At the PET-OMat-S (machine-learned potential) level, RbSrCl3 [Pnma] shows a volume per atom of 34.7 Å3/atom. According to HSE, Cd₄TeS₂Se [#8] has a volume per atom of 28.7 Å3/atom. At the MACE-MPA-0 (machine-learned potential) level, Ag₆InAl [#148] shows a volume per atom of 19.0 Å3/atom. According to BEEF-vdW, Hf₁₂Co₃Pt [#202] has a volume per atom of 19.1 Å3/atom. At the MACE-MPA-0 (machine-learned potential) level, LaAg2Sn [P63/mmc] shows a volume per atom of 24.3 Å3/atom. According to rev-vdW-DF2, TaNb2WS8 [Imm2] has a volume per atom of 19.1 Å3/atom. At the PET-OMat-S (machine-learned potential) level, PdNiGeSi [Pmc21] shows a volume per atom of 14.3 Å3/atom. According to GGA-PBEsol, La3YLu4O12 [Pm] has a volume per atom of 14.1 Å3/atom. According to SevenNet-0 (machine-learned potential), PtCoRh₃Ni₃ [#25] has a volume per atom of 12.9 Å3/atom. According to EAM (force field), Fe3Co8NiPd [Cm] has a volume per atom of 11.6 Å3/atom. At the r²SCAN level, Sn₅GeN₈ [#166] shows a volume per atom of 12.7 Å3/atom. According to GGA-PBEsol, Hf₂Pd₃In [#164] has a volume per atom of 17.5 Å3/atom. At the r²SCAN level, cobalt distannide [#140] shows a volume per atom of 18.0 Å3/atom. Experiment gives it a volume of 18.42 Å³/atom (diffraction). According to r²SCAN, Sr₄IrAu [#123] has a volume per atom of 33.9 Å3/atom. At the r²SCAN level, HfZr₂N₃ [#11] shows a volume per atom of 11.9 Å3/atom. According to r2SCAN+SOC, ZrTiV₃Ir [#160] has a volume per atom of 15.7 Å3/atom. According to MACE-MPA-0 (machine-learned potential), YIr₅ [#191] has a volume per atom of 17.6 Å3/atom. According to r²SCAN, SrPd₂Ge₂ [#139] has a volume per atom of 19.9 Å3/atom. According to r2SCAN+rVV10, Mn₂BrI₅ [#38] has a volume per atom of 33.6 Å3/atom. At the SevenNet-l3i5 (machine-learned potential) level, NaAcPb2Se3S [Imm2] shows a volume per atom of 29.3 Å3/atom. At the SCAN+rVV10 level, ScAgSe2 [P-3m1] shows a volume per atom of 21.4 Å3/atom. At the PET-OMat-S (machine-learned potential) level, CaRu₂As₂ [#139] shows a volume per atom of 18.6 Å3/atom. At the MEAM (force field) level, Fe₂Co₃Ni₄ [#12] (remark: doubtful: it relaxed to a cell whose proportions differ from the given one's by over 8%) shows a volume per atom of 11.2 Å3/atom. According to GGA-PBEsol, Al4Ni [C2/m] has a volume per atom of 15.3 Å3/atom.